DFT results

| Compound | Space group | System | Theory | Remark | Result | observed |
|---|---|---|---|---|---|---|
| YAl₂GaN₄ | Cmmm, #65 | - | HSE06 | - | effective mass of electrons 0.32 m_0 | - |
| orthorhombic distrontium silicide | - | - | MACE-MPA-0 (machine-learned potential) | - | average volume per atom 32.5 Å3/atom | volume = 33.35 Å³/atom (diffraction) |
| TiCo4Al3 | P4/mmm | -1.2% biaxial strain in the (110) plane | r2SCAN | - | average volume per atom 11.5 Å3/atom | - |
| CuAg₃Hg₂Si₂S₈ | P1, #1 | - | HSE06 | - | unit cell dimension a 6.537 Å; lattice parameter b 6.903 Å; unit cell dimension c 7.714 Å; calculated density 5.253 g cm⁻³; ⟨dNN⟩ 2.271 Å; shortest bond length from Si to its first coordination sphere 2.114 Å | - |
| MnCo₂B₄ | Immm, #71 | - | PBEsol | without LO-TO splitting | highest Γ-point phonon frequency 927 cm-1 | - |
| Mn3GaVSe8 | R3m | +0.5% biaxial strain in the (0001) plane | r2SCAN | doubtful | density of states within about 0.4 eV of the Fermi energy 0.292 states/eV per atom; degree of spin polarisation around EF 39.89 %; maximum spin magnetic moment on a single atom 3.018 μB | - |
| ThRhAs | F4̄3m, #216 | using the ThRhSb cell parameters | revM06 | - | calculated smallest direct gap 2.104 eV | - |
| InYPo₂ | R3̄m, #166 | - | r2SCAN | - | average volume per atom 36.2 Å3/atom | - |
| PdPt3In4 | Im-3m | +1.5% uniaxial strain along [110], other dimensions held | r2SCAN+SOC | - | density of states within about 0.2 eV of the Fermi energy 0.332 states/eV per atom | - |
| Sc₂AsS | R3̄m, #166 | - | MACE-MPA-0 (machine-learned potential) | - | formation energy from the elements -1.64 eV per atom | - |
| Hf₂Ni₂AlAs | I4̄2d, #122 | - | GW (G₀W₀@HSE06) | - | calculated smallest direct gap 1.121 eV | - |
| Mo3Se4Te2 | P3m1 | at 3 GPa | MS1 | - | calculated smallest direct gap 0.803 eV | - |